Calculated properties

According to PET-OMat-S+D3(BJ) (machine-learned potential), SnGe3O8 [Immm] (+1.6% uniaxial strain along [010]) has an elastic strain energy of 2.713 meV per atom and a longitudinal stress in uniaxial tension (+) or compression (−) of 5.192 GPa.
According to PET-OMat-S (machine-learned potential), mercury gallium arsenide (HgGa₂As₂) [Cmmm, no. 65] has a formation enthalpy of 0.10 eV/atom.
According to DFT (PBEsol), FeCo2Pt [P2/m] (+3.38% shear strain between [010] and [100]) has a net magnetization of 1.60 Bohr magnetons per atom.
At the HSE06@PBE level, ordered Mg₀.₅Cd₀.₅Se [P6₃mc, no. 186] shows a theoretical bandgap of 2.06 eV.
At the DFT (PBEsol) level, the Fe-Mn-Pd-Ni compound Fe₂MnPd₃Ni₂ [Amm2, no. 38] (remark: not the ground state) shows a net magnetization of 1.49 Bohr magnetons per atom.
At the DFT (PBE) level, scandium yttrium aluminum nitride (Sc₂YAlN₄) [Cm, no. 8] shows a hole conductivity effective mass (directional harmonic mean) of 0.479 mₑ.
According to BLYP, β-moly disilicide [P6₂22, no. 180] has a formation enthalpy of -0.10 eV/atom. When MoSi2 (I4/mmm) is measured, the formation enthalpy is -137.1 kJ/mol (298 K, combustion calorimetry).
At the DFT-LDA level, a free-standing 2D crystal of ordered InTe₀.₅Se₀.₅ (remark: doubtful) shows an ionisation energy of 5.73 eV.